Benchmark for K3Cr2P3S12 (P21/c)

### Volume
| source | value | notes |
|---|---|---|
| lab | 25.68 Å³/atom | diffraction |
| lab | 26.15 Å³/atom | diffraction |
| vdW-DF2 | 27.92 Å³/atom | calculated |
| r2SCAN+D3 | 25.62 Å³/atom | calculated |
| r2SCAN+D4 | 25.98 Å³/atom | calculated |
| r2SCAN+rVV10 | 25.7 Å³/atom | calculated |
| DFT (PBEsol) | 26.37 Å³/atom | calculated |
| r2SCANh | 27.28 Å³/atom | calculated |
| r2SCAN meta-GGA | 27.26 Å³/atom | calculated |